With HSEsol, we obtain for Ti5CrN6 (C2/m) (remark: not the ground state) a largest spin moment on one atom of 2.381 μB.

Calculations on tetragonal CrHfF6 (I4/mmm, tetragonal) (FM state) with PBEsol+SOC yield a largest spin moment on one atom of 3.716 μB and a largest orbital moment on one atom, in size of 0.067 μB.

Calculations on monoclinic FePS4 (C2/m, monoclinic) (in the FePSe4 lattice) with r²SCAN+rVV10 yield a largest spin moment on one atom of 1.265 μB.

Calculations on triclinic CuSiF6 (P-1, triclinic) with DFT-PBEsol yield a largest spin moment on one atom of 0.750 μB.

Calculations on Gd4PdO7 (C2/m) with optPBE-vdW yield a largest spin moment on one atom of 6.762 μB.

With DFT-PBEsol, we obtain for ZrCrSb (Pnma) a largest spin moment on one atom of 2.499 μB.

Calculations on VS3 (P-1) with r²SCAN+D3(BJ) yield a largest spin moment on one atom of 1.124 μB.

Calculations on triclinic Fe2P2N3Br3 (P1, triclinic) with DFT-PBEsol yield a largest spin moment on one atom of 2.902 μB.

Calculations on tetragonal CaMnO2 (P4/mmm, tetragonal) (up-up-down-down spin configuration) with DFT-HSE06 yield a largest spin moment on one atom of 3.427 μB.

Calculations on MgLa2FeO6 (R-3) with BEEF-vdW yield a largest spin moment on one atom of 1.689 μB.

Calculations on WTiV2O8 (Cm) with DFT-HSE06 yield a largest spin moment on one atom of 1.940 μB.

Calculations on tetragonal Li2MnCl4 (I-42m, tetragonal) (spin spiral, turn angle 120°) with DFT-HSE06 yield a largest spin moment on one atom of 4.508 μB and an energy relative to the parallel start of -0.499 meV per Mn atom.

With LDA+U, we obtain for monoclinic Mn3FeSn2F12 (C2, monoclinic) a largest spin moment on one atom of 4.654 μB.

Calculations on Na2FeBr4 (Cmmm) (spins parallel) with DFT-HSE06 yield a largest spin moment on one atom of 3.641 μB.

With DFT (LDA), we obtain for tetragonal RbMnCl3 (P4/mbm, tetragonal) (spin spiral, turn angle 120°) a largest spin moment on one atom of 4.475 μB and an energy relative to the parallel start of -59.03 meV per Mn atom. Experimentally, RbMnCl3 (phase not stated) has an ordered moment of 4.2 μB (for Mn, 4.2 K, from (102) magnetic line, neutron diffraction).

Calculations on monoclinic GdYO4 (Cm, monoclinic) with PBEsol+SOC yield a largest spin moment on one atom of 6.733 μB and a largest orbital moment on one atom, in size of 0.017 μB.

Calculations on cubic LaMn7O12 (Im-3, cubic) (under 2 GPa) with DFT-HSE06 yield a largest spin moment on one atom of 3.938 μB. Experimentally, LaMn7O12 (monoclinic quadruple perovskite I2/m, C2/m) at ambient pressure has an ordered moment of 3.86 μB (for Mn, 1.5 K, neutron powder diffraction).

Calculations on tetragonal NaMoIn2F6 (P4/mmm, tetragonal) (33% unlike-species pairs, P4/mmm ordering) with DFT-PBEsol yield a largest spin moment on one atom of 2.453 μB and an energy relative to the Fm-3m order of 73.20 meV/atom.

Calculations on NbVS2Se2 (P-3m1) with DFT-HSE06 yield a largest spin moment on one atom of 1.659 μB.

With DFT-r2SCAN, we obtain for rock-salt NiO (alternating spin-up and spin-down (111) planes) a largest spin moment on one atom of 1.525 μB. In the lab, NiO (rhombohedrally distorted rocksalt, antiferromagnetic, Fm-3m) shows an ordered moment of 1.9 μB (for Ni, 7.7 K, neutron powder diffraction).

Calculations on tetragonal Rh2MnIn (P4/mmm, tetragonal) (spin spiral, turn angle 120°) with AM05 yield a largest spin moment on one atom of 3.547 μB and an energy relative to the parallel start of 31.43 meV per Mn atom.

Calculations on tetragonal PdFeCl4 (I-4, tetragonal) (up-up-down-down spin configuration) with sX-LDA yield a largest spin moment on one atom of 4.350 μB.

Calculations on monoclinic UV2O6 (C2/m, monoclinic) with DFT-r2SCAN yield a largest spin moment on one atom of 1.403 μB.

Calculations on trigonal BiMn2F9 (P-3m1, trigonal) with DFT-PBEsol yield a largest spin moment on one atom of 3.701 μB.